Computed values

Calculations on ordered InP0.5As0.5 (P3m1) with SevenNet-0 (machine-learned potential) yield a shear modulus (VRH average) of 22.29 GPa, an E_Hill of 58.22 GPa, a stiffness matrix element C11 of 84.24 GPa, a stiffness matrix element C12 of 36.22 GPa, a stiffness matrix element C13 of 32.50 GPa and a stiffness matrix element C33 of 79.37 GPa.
Calculations on In2GaAlO6 (P-6m2) with SevenNet-l3i5+D3(BJ) (machine-learned potential) yield a shear modulus (VRH average) of 77.41 GPa, an E_Hill of 202.8 GPa, a stiffness matrix element C11 of 267.4 GPa, a stiffness matrix element C12 of 146.2 GPa, a stiffness matrix element C13 of 123.3 GPa and a stiffness matrix element C33 of 277.4 GPa.
Measurements on Cr3Si (Pm-3n) find a shear modulus of 137 GPa, a Young's modulus of 350 GPa, a C11 of 415.5 GPa (single crystal, ultrasonic wave speeds), a C12 of 98.7 GPa, a C44 of 128.7 GPa (single crystal, ultrasonic wave speeds) and a Poisson's ratio of 0.286. Calculations on A15 Cr3Si with PET-OMat-S (machine-learned potential) yield a shear modulus (VRH average) of 144.7 GPa, an E_Hill of 360.5 GPa, a stiffness matrix element C11 of 436.2 GPa, a stiffness matrix element C12 of 136.9 GPa, a stiffness matrix element C44 of 141.4 GPa and an isotropic Poisson ratio (VRH) of 0.246.
With SevenNet-l3i5 (machine-learned potential), we obtain for CuAu-ordered In0.5Ga0.5Sb (P-4m2) a shear modulus (VRH average) of 14.84 GPa, an E_Hill of 38.64 GPa, an energy relative to the P3m1 phase of -9.42 meV/atom, an isotropic Poisson ratio (VRH) of 0.302, an empirical Vickers hardness estimate of 2.241 GPa and a longitudinal acoustic velocity (polycrystalline average) of 3.121 km/s.